Computed values

Crystal & Space group & Case & Method & Atomic volume [Å^3/atom] & measured \\
\hline
Sr$_2$Au$_2$ZnSi$_5$ & Amm2 & +0.5% uniaxial strain along [100] & LDA & 19.0 & - \\
TaIr$_4$Al$_5$ & P4/mmm & - & r2SCAN & 14.0 & - \\
Li$_2$MgZnH$_6$ & R3 & at 3 GPa & r2SCAN & 8.3 & - \\
Hf$_4$VMo$_3$Ga$_4$ & I-42m & - & PET-OMat-S (machine-learned potential) & 17.4 & - \\
VCuAl & P4/nmm & - & r2SCAN+SOC & 13.2 & - \\
PbSnSe$_2$ & P4/mmm & +0.8% biaxial strain in the (001) plane & r2SCAN & 28.8 & - \\
Mg$_3$Au$_2$Cu & Cmmm & - & r2SCAN & 16.8 & - \\
RbNa$_2$H$_3$ & Immm & - & r2SCAN+D3(BJ) & 17.8 & - \\
Au$_6$AgPd & Cmmm & - & HSE06 & 17.2 & - \\
MgZn3S2Te2 & R3m & - & HSE06 & 25.1 & - \\
A15 V$_3$Si & Pm-3n & - & LDA & 12.2 & volume = 13.30 Å³/atom (diffraction) \\
Ca$_2$SeTe & R-3m & - & MACE-MPA-0+D3(BJ) (machine-learned potential) & 28.2 & - \\
HfPdAgZn & F-43m & - & PBEsol & 16.3 & - \\
AuAg2Zn & P4/mmm & - & r2SCAN & 16.5 & - \\
HfSn$_2$GeO$_8$ & C2/m & - & PET-OMAD-S (machine-learned potential) & 11.5 & - \\
Cr$_2$FeAl & Pmmm & -2.4% biaxial strain in the (001) plane & PET-OMat-S (machine-learned potential) & 11.6 & - \\